First-principles data

[hybrid DFT (HSE06)] RuCu2Al4 (Cmmm): lowest optical phonon at the zone centre (negative if imaginary) = 112.3 cm⁻¹
[hybrid DFT (HSE06)] ordered Zr0.5Ti0.5C (P-3m1): lowest optical phonon at the zone centre (negative if imaginary) = 111.0 cm⁻¹
[DFT-PBEsol] Ba2TlPCl2 (P-6m2), uniaxial [1-100] strain of -2.25%, laterally clamped: lowest optical phonon at the zone centre (negative if imaginary) = 28.41 cm⁻¹
[DFT-PBEsol] Zn2CdO3 (Cmc21): lowest optical phonon at the zone centre (negative if imaginary) = 70.79 cm⁻¹
[PET-OMat-S (machine-learned potential)] NiZn2Cu5 (Pmmm): lowest optical phonon at the zone centre (negative if imaginary) = 99.97 cm⁻¹
[PET-OMat-S (machine-learned potential)] Mn4NiC2As (P-6m2): lowest optical phonon at the zone centre (negative if imaginary) = 45.43 cm⁻¹
[SevenNet-0 (machine-learned potential)] GeSeTe, two-dimensional crystal: lowest optical phonon at the zone centre (negative if imaginary) = 61.95 cm⁻¹
[MACE-MPA-0 (machine-learned potential)] Ge6Se5Te (C2/m): lowest optical phonon at the zone centre (negative if imaginary) = -45.93 cm⁻¹
[PET-OMat-S (machine-learned potential)] YPt2Ge2 (P4/nmm) (remark: doubtful: it relaxed to a cell whose proportions differ from the given one's by over 8%): lowest optical phonon at the zone centre (negative if imaginary) = 46.30 cm⁻¹
[DFT-PBEsol] AuAg2In4 (C2/m): lowest optical phonon at the zone centre (negative if imaginary) = 47.47 cm⁻¹
[MACE-MPA-0 (machine-learned potential)] NiGaF5 (Immm): lowest optical phonon at the zone centre (negative if imaginary) = -37.64 cm⁻¹
[MACE-MPA-0 (machine-learned potential)] Ge2SnO4 (C2/m): lowest optical phonon at the zone centre (negative if imaginary) = 86.56 cm⁻¹
[DFT-PBEsol] Hg2CaGe (Fm-3m): lowest optical phonon at the zone centre (negative if imaginary) = 70.41 cm⁻¹
[DFT (r2SCAN)] VFeGaC (P-3m1): lowest optical phonon at the zone centre (negative if imaginary) = 94.84 cm⁻¹
[DFT (r2SCAN)] KPuCO5 (P63/mmc) (remark: doubtful): lowest optical phonon at the zone centre (negative if imaginary) = 47.97 cm⁻¹
[DFT-PBEsol] Ti2NbSb (P4/mmm): lowest optical phonon at the zone centre (negative if imaginary) = 141.7 cm⁻¹
[DFT-PBEsol] Na2CrO4 (R-3): lowest optical phonon at the zone centre (negative if imaginary) = 32.96 cm⁻¹, mean electronic relative permittivity = 2.646, long-wavelength refractive index (mean over directions) = 1.627, birefringence (extraordinary less ordinary index) = 0.003 [lab value: Na2CrO4 (Cmcm): refractive index = 1.765 (powder, at 589 nm, least principal value, grain immersion in white light)]
[DFT-PBEsol] VMnAl2 (P4/mmm): lowest optical phonon at the zone centre (negative if imaginary) = 180.9 cm⁻¹
[vdW-DF3-opt2] CO2 (Pbcn), at p = 3 GPa: lowest optical phonon at the zone centre (negative if imaginary) = -37.42 cm⁻¹
[PET-OMat-S (machine-learned potential)] Ta4SnC2As (P-6m2): lowest optical phonon at the zone centre (negative if imaginary) = 63.51 cm⁻¹
[MACE-MPA-0 (machine-learned potential)] CrCo2Ir2ZnGa2 (P4mm): lowest optical phonon at the zone centre (negative if imaginary) = 83.68 cm⁻¹
[PET-OMat-S (machine-learned potential)] Gd3Si2 (P4/mbm): lowest optical phonon at the zone centre (negative if imaginary) = 60.08 cm⁻¹
[EAM (force field)] Ag7Cu (I4/mmm): lowest optical phonon at the zone centre (negative if imaginary) = 80.28 cm⁻¹
[DFT-PBEsol] scheelite-type NaO4I (I41/a), -1% biaxial strain in the (001) plane: lowest optical phonon at the zone centre (negative if imaginary) = 84.44 cm⁻¹, mean electronic relative permittivity = 3.390, long-wavelength refractive index (mean over directions) = 1.841 [lab value: unstrained NaO4I (I41/a): refractive index = 1.705 (powder, at 589 nm, in the basal plane, grain immersion in white light)]
[PET-OMat-S (machine-learned potential)] LaCuAg3Si2 (Amm2): lowest optical phonon at the zone centre (negative if imaginary) = 80.76 cm⁻¹
[DFT-PBEsol] ZrMnPd6 (P4/mmm): lowest optical phonon at the zone centre (negative if imaginary) = 84.97 cm⁻¹
[SevenNet-l3i5+D3(BJ) (machine-learned potential)] C4Cl3CoO4Ge (R3), at p = 1 GPa: lowest optical phonon at the zone centre (negative if imaginary) = 54.30 cm⁻¹
[PET-MAD-S 1.6 (machine-learned potential)] Nb2MoIr (P4/mmm): lowest optical phonon at the zone centre (negative if imaginary) = 99.19 cm⁻¹
[r2SCAN+D3(BJ)] C32H22Br2O2 (P-1), at 2 GPa: lowest optical phonon at the zone centre (negative if imaginary) = 41.19 cm⁻¹
[PET-OMat-S (machine-learned potential)] Nb3W2 (C2/m): lowest optical phonon at the zone centre (negative if imaginary) = 112.7 cm⁻¹
[PET-OMat-S (machine-learned potential)] U3As4 (I-43d): lowest optical phonon at the zone centre (negative if imaginary) = 71.81 cm⁻¹
[DFT (r2SCAN)] Na2UO4 (Pbam), +1.5% shear strain between [010] and [100]: lowest optical phonon at the zone centre (negative if imaginary) = 57.84 cm⁻¹, mean electronic relative permittivity = 3.578, long-wavelength refractive index (mean over directions) = 1.891